DFT results

zinc-blende mercury telluride, +1.5% biaxial strain in the (110) plane; GGA-PBEsol (remark: doubtful: two programs disagree under PBEsol); mean lattice thermal conductivity at 300 K 2.318 W/(m K); mean lattice thermal conductivity at 300 K with a single isotope of each element 2.328 W/(m K); vs experiment: unstrained HgTe (F-43m): thermal conductivity 2.5 W/(m K) (300 K)
hexagonal diamond Si (space group P63/mmc), -1.5% biaxial strain in the (10-10) plane; PET-OMAD-S (machine-learned potential); mean lattice thermal conductivity at 300 K 90.04 W/(m K); lattice thermal conductivity across the c axis at 300 K 91.25 W/(m K); lattice thermal conductivity along the c axis at 300 K 87.60 W/(m K); mean lattice thermal conductivity at 300 K with a single isotope of each element 94.33 W/(m K); vs experiment: unstrained Si (Fd-3m): thermal conductivity 150 W/(m K) (bulk), thermal conductivity 157 W/(m K) (rounded guide value); unstrained Si (diamond, Fd-3m): thermal conductivity 1.5 W/(cm K), or 150 W/(m K)
rhombohedral GaAl4N5 (space group R-3m, #166); r²SCAN (remark: doubtful); mean lattice thermal conductivity at 300 K 22.69 W/(m K); lattice thermal conductivity along the c axis at 300 K 15.00 W/(m K); mean lattice thermal conductivity at 300 K with a single isotope of each element 22.80 W/(m K)
B1 strontium oxide; GGA-PBEsol; mean lattice thermal conductivity at 300 K 12.17 W/(m K); mean lattice thermal conductivity at 300 K with a single isotope of each element 12.21 W/(m K); vs experiment: thermal conductivity 10 W/(m K) (300 K)
calcite-type zinc carbonate; PET-MAD-S 1.6 (machine-learned potential); mean lattice thermal conductivity at 300 K 4.888 W/(m K); lattice thermal conductivity across the c axis at 300 K 4.717 W/(m K); lattice thermal conductivity along the c axis at 300 K 5.228 W/(m K); mean lattice thermal conductivity at 300 K with a single isotope of each element 4.963 W/(m K); vs experiment: thermal conductivity 3.47 W/(m K) (polycrystal, 308 K, Birch-type apparatus on machined disks)
rhombohedral Mg2SeTe (space group R-3m, #166), -0.5% uniaxial strain along [1-100]; GGA-PBEsol (remark: doubtful: the differences between the cells may be largely numerical noise or rounding); mean lattice thermal conductivity at 300 K 2.811 W/(m K); mean lattice thermal conductivity at 300 K with a single isotope of each element 2.850 W/(m K)
trigonal Ca2SCl2 (space group P-3m1, #164); rev-vdW-DF2 (remark: doubtful); mean lattice thermal conductivity at 300 K 5.306 W/(m K); lattice thermal conductivity along the c axis at 300 K 1.466 W/(m K); mean lattice thermal conductivity at 300 K with a single isotope of each element 5.411 W/(m K)
greenockite (cadmium sulfide), -1% uniaxial strain along [1-100]; PET-OMat-S (machine-learned potential); mean lattice thermal conductivity at 300 K 14.70 W/(m K); lattice thermal conductivity across the c axis at 300 K 14.09 W/(m K); lattice thermal conductivity along the c axis at 300 K 15.92 W/(m K); mean lattice thermal conductivity at 300 K with a single isotope of each element 15.41 W/(m K); vs experiment: unstrained CdS (P63mc): thermal conductivity 0.16 W/(cm K) (283 K), thermal conductivity 20 W/(m K) (along c, 300 K); unstrained CdS (greenockite, P63mc): thermal conductivity 14 W/(m K) (in the basal plane)
tetragonal ZrHfGe2O8 (space group I-4m2, #119), +0.8% biaxial strain in the (100) plane; PET-MAD-S 1.6 (machine-learned potential); mean lattice thermal conductivity at 300 K 11.12 W/(m K); lattice thermal conductivity across the c axis at 300 K 10.39 W/(m K); lattice thermal conductivity along the c axis at 300 K 12.57 W/(m K); mean lattice thermal conductivity at 300 K with a single isotope of each element 11.23 W/(m K)
cubic Sr3BaO4 (space group Pm-3m, #221), at 8 GPa; PET-MAD-S 1.6 (machine-learned potential); mean lattice thermal conductivity at 300 K 7.132 W/(m K); mean lattice thermal conductivity at 300 K with a single isotope of each element 7.153 W/(m K)
B3 beryllium sulfide; r²SCAN; mean lattice thermal conductivity at 300 K 149.4 W/(m K); mean lattice thermal conductivity at 300 K with a single isotope of each element 162.3 W/(m K)
w-boron nitride (space group P63mc, #186), -3% uniaxial strain along [11-20]; PET-OMat-S (machine-learned potential); mean lattice thermal conductivity at 300 K 723.1 W/(m K); lattice thermal conductivity across the c axis at 300 K 749.8 W/(m K); lattice thermal conductivity along the c axis at 300 K 669.6 W/(m K); mean lattice thermal conductivity at 300 K with a single isotope of each element 1335 W/(m K); vs experiment: unstrained BN (hexagonal (α-BN), P63/mmc): thermal conductivity 2.9 W/(m K) (along c); unstrained BN (phase not stated): thermal conductivity 60 W/(m K) (ceramic, 298 to 373 K), thermal conductivity 390 W/(m K) (in the basal plane, 300 K, pyrolytic, parallel to layers, 95.6% dense)
InAl3N4 (space group P3m1), +2% uniaxial strain along [0001]; PET-MAD-S 1.6 (machine-learned potential); mean lattice thermal conductivity at 300 K 93.35 W/(m K); lattice thermal conductivity across the c axis at 300 K 119.1 W/(m K); lattice thermal conductivity along the c axis at 300 K 41.87 W/(m K); mean lattice thermal conductivity at 300 K with a single isotope of each element 93.89 W/(m K)
cubic Hg3BeTe4 (space group P-43m, #215); PET-MAD-S 1.6 (machine-learned potential); mean lattice thermal conductivity at 300 K 1.394 W/(m K); mean lattice thermal conductivity at 300 K with a single isotope of each element 1.401 W/(m K)
tetragonal In2LiPS2 (space group I-4m2, #119); r²SCAN; mean lattice thermal conductivity at 300 K 15.85 W/(m K); lattice thermal conductivity across the c axis at 300 K 20.40 W/(m K); mean lattice thermal conductivity at 300 K with a single isotope of each element 15.98 W/(m K)
monoclinic Ga2Sr2O5 (space group C2/m, #12); PET-OMat-S (machine-learned potential); mean lattice thermal conductivity at 300 K 2.922 W/(m K); mean lattice thermal conductivity at 300 K with a single isotope of each element 2.925 W/(m K)
zinc-blende BP (space group F-43m), -2% biaxial strain in the (110) plane; PET-OMat-S (machine-learned potential); mean lattice thermal conductivity at 300 K 503.0 W/(m K); mean lattice thermal conductivity at 300 K with a single isotope of each element 569.0 W/(m K); vs experiment: unstrained BP (zincblende, F-43m): thermal conductivity 4.6 W/(cm K)
Ga3AlP4 (space group Pmm2); PET-MAD-S 1.6 (machine-learned potential); mean lattice thermal conductivity at 300 K 44.53 W/(m K); mean lattice thermal conductivity at 300 K with a single isotope of each element 45.74 W/(m K)
3R-molybdenum disulfide (space group R3m, #160), +2% uniaxial strain along [0001]; PET-OMat-S+D3(BJ) (machine-learned potential); mean lattice thermal conductivity at 300 K 64.26 W/(m K); lattice thermal conductivity across the c axis at 300 K 95.54 W/(m K); lattice thermal conductivity along the c axis at 300 K 1.690 W/(m K); mean lattice thermal conductivity at 300 K with a single isotope of each element 76.60 W/(m K); vs experiment: unstrained MoS2 (P63/mmc): thermal conductivity 52 W/(m K) (298 K, few-layer), thermal conductivity 110 W/(m K) (in the basal plane, 295 K, time-resolved magneto-optic Kerr effect); unstrained MoS2 (phase not stated): thermal conductivity 4.75 W/(m K) (along c, 298 K, bulk, approximate value)
beta-cristobalite silica (space group I-42d, #122); r²SCAN (remark: doubtful: two programs disagree under PBEsol); mean lattice thermal conductivity at 300 K 13.26 W/(m K); lattice thermal conductivity across the c axis at 300 K 13.78 W/(m K); lattice thermal conductivity along the c axis at 300 K 12.21 W/(m K); mean lattice thermal conductivity at 300 K with a single isotope of each element 13.28 W/(m K); vs experiment: SiO2 (P3221): thermal conductivity 6.2 W/(m K) (in the basal plane, at room temperature, by beam-offset frequency-domain thermoreflectance, on a single crystal); SiO2 (amorphous, vitreous silica): thermal conductivity 1.38 W/(m K) (298 K); SiO2 (α-quartz, P3121): thermal conductivity 10.4 W/(m K) (single crystal, along c, 300 K)
tetragonal SrBrCl (space group P4/mmm, #123), 2 + 2 superlattice; r²SCAN; mean lattice thermal conductivity at 300 K 1.476 W/(m K); lattice thermal conductivity across the c axis at 300 K 1.584 W/(m K); lattice thermal conductivity along the c axis at 300 K 1.259 W/(m K); mean lattice thermal conductivity at 300 K with a single isotope of each element 1.478 W/(m K)
trigonal AlGa2BP4 (space group P3m1, #156); PET-OMat-S (machine-learned potential); mean lattice thermal conductivity at 300 K 16.00 W/(m K); lattice thermal conductivity across the c axis at 300 K 16.59 W/(m K); lattice thermal conductivity along the c axis at 300 K 14.83 W/(m K); mean lattice thermal conductivity at 300 K with a single isotope of each element 16.33 W/(m K)
chalcopyrite magnesium silicon phosphide, +1% uniaxial strain along [100]; PET-OMat-S (machine-learned potential); mean lattice thermal conductivity at 300 K 16.95 W/(m K); lattice thermal conductivity across the c axis at 300 K 17.47 W/(m K); lattice thermal conductivity along the c axis at 300 K 15.90 W/(m K); mean lattice thermal conductivity at 300 K with a single isotope of each element 17.26 W/(m K)
orthorhombic Al2GaAs3 (space group Imm2, #44); PET-OMat-S (machine-learned potential); mean lattice thermal conductivity at 300 K 37.17 W/(m K); mean lattice thermal conductivity at 300 K with a single isotope of each element 37.62 W/(m K)